PBE+D3(BJ) gives P-AuBr (-1.6% (001) biaxial strain) a relative change in the (001) interplanar spacing of 2.051 %. PBEsol gives Ag3NaS2 in Ibam a hole effective mass (harmonic mean over directions) of 0.418 m_0. PBE+U predicts that CuMgHBr2 in P2/m has a hole effective mass (harmonic mean over directions) of 0.925 m_0. LDA predicts that Ge2As2Te5 in P-3m1 (-1.2% (0001) biaxial strain) (remark: doubtful: the gap is so narrow that the bands may be crossed or inverted) has a theoretical lowest direct band-gap energy E_dir of 0.155 eV. SCAN gives K2ClBr in R-3m (+1.5% (0001) biaxial strain) a theoretical lowest direct band-gap energy E_dir of 5.267 eV. PET-OMat-S (machine-learned potential) gives CoPdNi2 in Pmm2 a Hill-averaged shear modulus GH of 69.26 GPa, a Hill-averaged Young's modulus of 183.9 GPa, a Poisson's ratio νH in the Hill approximation of 0.328, a longitudinal sound velocity vl (polycrystalline) of 5.282 km/s, a transverse sound velocity vt of the polycrystalline aggregate of 2.672 km/s and a Debye characteristic temperature from elastic data of 388.5 K. MACE-MPA-0 (machine-learned potential) gives Pb2NbSnO6 in P4/mmm a volume per atom of 14.0 Å^3/atom. When unstrained MgAg (Pm-3m) is measured, the volume is 18.00 Å³/atom (diffraction). SevenNet-l3i5 (machine-learned potential) gives MgAg in R-3m (-3% biaxial strain in the (0001) plane) a volume per atom of 18.4 Å^3/atom.